With HSE06 hybrid DFT, we obtain for AlCdCl₆Cs in P312 a calculated least direct gap of 5.72 eV and a calculated band gap with spin-orbit coupling of 5.71 eV.

With r2SCAN meta-GGA, we obtain for Ba₄GePd₃ in Pmm2 a wavelength (dip in reflectance) of 470 nm and a reflectance (dip in reflectance) of 40 %.

With r2SCAN meta-GGA, we obtain for O₆PuRb₂Sr in Fm-3m an electrons per atom (filled shells, Rb 4p) of 5.9, a band centre from the valence band top (filled shells, Rb 4p) of -8.93 eV, an electrons per atom (filled shells, Pu 6d) of 1.7, a band centre from the valence band top (filled shells, Pu 6d) of -2.91 eV, an electrons per atom (filled shells, Pu 5f) of 4.7 and a band centre from the valence band top (filled shells, Pu 5f) of -2.13 eV.

With r2SCAN meta-GGA, we obtain for 119Sn Mössbauer spectroscopy of CdCu₂S₄Sn in Pmn2₁ an isomer shift against CaSnO3 or SnO2 (Sn) of 1.61 mm/s, a quadrupole splitting (Sn) of -0.08 mm/s, a field gradient Vzz (Sn) of 0.91 ×10²¹ V/m² and a field gradient's asymmetry (Sn) of 0.33.

Calculations on ternary skutterudite Ge3Ir2Se3 in R-3 with HSE06 hybrid DFT yield a calculated band gap of 1.40 eV.

Calculations on Ca₂PtZn₂ in C2/m with r2SCAN meta-GGA yield an elastic constant (C46) of 2.2 GPa.

With r2SCAN meta-GGA, we obtain for AlB₅Li₂O₁₀ in P2₁/c an electron mass (along c) of 0.54 m_e, an electron mass (normal to the bc plane) of 0.62 m_e and an electron mass (along b) of 0.74 m_e.

Calculations on GeRu₂Ta in I4/mmm with r2SCAN meta-GGA yield a quadrupole coupling size (Ta) of 462 MHz, a highest NQR line (Ta) of 98.9 MHz, a field gradient Vzz (Ge) of 0.93 ×10²¹ V/m², a field gradient's asymmetry (Ge) of 0.00, a quadrupole coupling size (Ge) of 4.41 MHz and a highest NQR line (Ge) of 0.735 MHz.

With r2SCAN meta-GGA, we obtain for CaPd₄Y₃ in P4/mmm a mean Bader charge (Ca) of 1.33 e, a mean Bader charge (Y) of 1.65 e and a mean Bader charge (Pd) of -1.57 e.

Calculations on FePd₃ in I4/mmm with r2SCAN meta-GGA yield a log moment slope with log volume of 0.14 and a hydrostatic bulk modulus of 184 GPa. When FePd3 (atomically ordered cubic (Cu3Au type), Pm-3m) is measured, the bulk modulus is 183 GPa (high-pressure powder neutron diffraction).

With r²SCAN+rVV10, we obtain for Cs₂I₄Zn in Pnma an energy above hull of 0.0 meV/atom, a cohesive energy of 2.65 eV/atom, a density of 4.41 g/cm³ and a formation energy with spin-orbit coupling of -1.343 eV/atom.

With HSE06 hybrid DFT, we obtain for BrNZn₂ in Pnma a calculated least direct gap of 3.40 eV and a calculated band gap with spin-orbit coupling of 3.37 eV. In experiments on BrNZn2 (Pna21), the band gap is 3.28 eV.

With r2SCAN meta-GGA, we obtain for ordered Ta₀.₈Nb₀.₂Rh in P4/mmm a states at the Fermi level of 0.71 per eV per atom.

With r2SCAN meta-GGA, we obtain for Co₃Ga₁₆Zr₄ in P4/mmm a wavelength (dip in reflectance) of 490 nm and a reflectance (dip in reflectance) of 50 %.

With r2SCAN meta-GGA, we obtain for InLuPd in P-62m a plasma frequency of 4.03 eV, a rms Fermi velocity of 4.23 ×10⁵ m/s, a resistivity times mean free path of 15.2 ×10⁻¹⁶ Ω m², a lowest plasma frequency of 3.35 eV, a highest plasma frequency of 5.13 eV and a resistivity times mean free path along best axis of 9.49 ×10⁻¹⁶ Ω m².

With r²SCAN+rVV10, we obtain for RbTaTe3 in P63/mmc a plasma frequency of 1.34 eV, a rms Fermi velocity of 2.50 ×10⁵ m/s, a resistivity times mean free path of 76.0 ×10⁻¹⁶ Ω m², a lowest plasma frequency of 1.28 eV, a highest plasma frequency of 1.37 eV and a resistivity times mean free path along best axis of 74.5 ×10⁻¹⁶ Ω m².